DFT results

Formula, Space group, System, Method, Remark, Result, lab value
3R-MoTe2, R3m, -, rev-vdW-DF2, -, unit-cell edge length a 3.540 Å; cell length c 21.14 Å; density ρ 7.626 g cm⁻³; average nearest-neighbor distance ⟨d_NN⟩ 2.731 Å; average spacing between neighboring layers 7.045 Å, MoTe2 (P63/mmc): density 7.7 g/cm³
orthorhombic Ba2PdO3 (100) surface, Immm, 9.7 Å film, PBE, -, average DOS within approximately ±0.2 eV of the Fermi level 0.323 states/eV per atom, -
Pt2Ni3Cu, P2/m, -, PBEsol, doubtful: it includes the strain energy of another functional's geometry, heat of formation -0.04 eV atom⁻¹, -
WMoS2Se2, Pm, "sheet, 1 layer", HSE06@PBE, -, calculated E_g (direct) 2.201 eV, "WMoS2Se2 (alloy, P63/mmc): optical gap 1.74 eV (nanostructure, UV-Vis absorbance)"
SrCaMoWO8, I-4, -, PBEsol, doubtful, electron effective mass 2.86 m₀, -
trigonal ordered Al0.5Ga0.5N, P3m1, "point defect Si_Al (site 3 of 3), 1 in 12", PBEsol, -, unit-cell edge length a 3.148 Å; cell length c 15.31 Å; mean distance between the dopant and its 4 nearest neighbours 1.800 Å; relative change in volume per atom 0.245 %, -
trigonal HfTa2C3, P-3m1, "point defect W_Ta, 1 in 8", PBE, -, unit-cell edge length a 3.199 Å; cell length c 7.815 Å; mean distance between the dopant and its 6 nearest neighbours 2.235 Å; relative change in volume per atom -0.613 %, -
TiWSi4, F222, "neutral Ti vacancy, 36-atom cell, from the pure elements", PET-OMAD-S (machine-learned potential), -, defect formation energy 3.27 eV, -
rhombohedral ScBi2FeO6, R3, "point defect Al_Fe, 1 in 4", PBEsol, not the ground state, M_tot per cell 15 μB; maximum local spin moment 3.679 μB, -
rhombohedral NaSc3HgSb3As, R3m, -, PBE, -, average volume per atom 32.1 A^3/atom, -
rhombohedral Li2SbNbO6 (11-20) surface, R-3, 10.3 Å film, PBEsol, -, electron affinity χ 4.97 eV, -
rhombohedral ZnSiN2, R3m, -, LDA, -, electron effective mass 0.23 m₀, -
monoclinic TiSnPtSe6, Cm, "sheet, 1 layer", PET-OMat-S+D3(BJ) (machine-learned potential), -, heat of formation -0.48 eV atom⁻¹, -
rhombohedral Cs2O (11-20) surface, R-3m, 10.7 Å film, r2SCAN, -, electron affinity χ 1.21 eV, Cs2O (R-3m): electron affinity 0.6 eV (n-type)
cubic MnCo (110) surface, Pm-3m, 9.9 Å film, PBEsol, -, average DOS within approximately ±0.2 eV of the Fermi level 1.191 states/eV per atom; spin polarization near the Fermi level 43.52 %; maximum local spin moment 3.055 μB, -
C54 TiGe2, Fddd, "Zn substituting for Ge, 1 in 24", r2SCAN+D3(BJ), -, average DOS within approximately ±0.4 eV of the Fermi level 0.382 states/eV per atom, -
D022 NbAl3, I4/mmm, "point defect Mn_Nb, 20% Mn", PBEsol, -, unit-cell edge length a 3.814 Å; cell length c 8.449 Å; mean distance between the dopant and its 12 nearest neighbours 2.759 Å; relative change in volume per atom -1.870 %, -
MoWTe4, C2/m, "sheet, 2 layers", rVV10, -, electron affinity χ 3.93 eV, -
WZrS3Se, P3m1, -, r2SCAN, -, average DOS within approximately ±0.4 eV of the Fermi level 0.198 states/eV per atom, -
rhombohedral ordered In0.5Ga0.5P0.5As0.5 (11-20) surface, R3m, 6.2 Å film, PBEsol+D3(BJ), -, calculated energy band gap 0.54 eV, -
SbGaSe2Te, R3m, "sheet, 1 layer", PBE+D3(BJ), -, energy of cleavage 0.47 J/m2, -
rhombohedral ordered Hf0.5Zr0.5C (10-10) surface, R-3m, 3.8 Å film, PBEsol, -, average nearest-neighbor distance ⟨d_NN⟩ 2.164 Å; film thickness (nucleus to nucleus) 2.315 Å; shortest interatomic distance d_min 2.140 Å, -
HfZrSe2Te2, Pm, "sheet, 1 layer", PBE+D3(BJ), -, energy of cleavage 0.47 J/m2, -
trigonal ZrTe2, P-3m1, -, PBE+D3(BJ), -, unit-cell edge length a 3.866 Å; cell length c 6.518 Å; density ρ 6.820 g cm⁻³; average nearest-neighbor distance ⟨d_NN⟩ 2.881 Å; average spacing between neighboring layers 6.518 Å, "a = 3.95, c = 6.63 Å (octahedral, metal-rich sample), density 6.38 g/cm³"
cubic ordered Sn0.125Si0.875, P-43m, "neutral point defect Vac_Sn, 32-atom cell, Sn-rich", MACE-MPA-0 (machine-learned potential), -, defect formation energy 1.89 eV, -
rhombohedral AuCrO2 (11-20) surface, R-3m, 6.1 Å film, vdW-DF-C09, -, maximum local spin moment 2.864 μB, -
trigonal GaAl2Sb3 (11-20) surface, P3m1, 4.3 Å film, r2SCAN, -, ionization potential 5.26 eV, -
trigonal ScGe2SbSe5, P3m1, "sheet, 1 layer", rev-vdW-DF2, -, calculated energy band gap 0.77 eV, -
Cu2TlTe2, I4/mmm, "(101) surface, 11.7 Å film", r2SCAN, -, work function φ 5.09 eV, -
rhombohedral SnHgSeTe, R3m, "sheet, 4 layers", PBE+D3(BJ), doubtful, work function φ 4.54 eV, -
AgCu3O2, R-3m, -, PBE, -, electron effective mass 1.32 m₀, -
monoclinic Sb2SeTe2 (010) surface, C2/m, 4.2 Å film, PBE, -, electron affinity χ 3.25 eV, -